Calculated properties

Li₄Sr (P6₃/mmc), +1.2% uniaxial strain along [0001] | PBE | average volume per atom 27.6 Å³ per atom
AuGa3 (Pm-3n), at 2.5 GPa | PBE | average volume per atom 17.9 Å³ per atom
δ-H₂Ti, -1.5% biaxial strain in the (110) plane | PBEsol | average volume per atom 7.0 Å³ per atom [experiment: unstrained H2Ti (Fm-3m): volume = 7.25 Å³/atom (diffraction)]
LiNiOS (R3m), at 4 GPa | MACE-MPA-0 (machine-learned potential) | average volume per atom 11.4 Å³ per atom
AlGaNSb (Pmm2) | MACE-MPA-0 (machine-learned potential) (remark: doubtful: it relaxed to a cell whose proportions differ from the given one's by over 8%) | average volume per atom 18.5 Å³ per atom
Cu3Ge (P-6m2) | PBEsol | average volume per atom 12.9 Å³ per atom
F₃In (P3̄m1) | RPBE | average volume per atom 13.8 Å³ per atom [experiment: F3In (R-3c): volume = 15.19 Å³/atom (diffraction)]
TaNbAs2 (Imm2), +1% biaxial strain in the (001) plane | LDA | average volume per atom 16.9 Å³ per atom